First-principles data

Task: estimate the PBEsol result for RuOsAl$_{2}$ [P4/mmm].
Answer: bulk modulus B 238 GPa

Task: estimate the rev-vdW-DF2 result for BN [Fmm2] (ε$_{biax}$ = +1% in the (010) plane).
Answer: bulk modulus B 125 GPa
As measured, unstrained BN (zinc blende, F-43m) has a bulk modulus of 400 GPa (Brillouin scattering).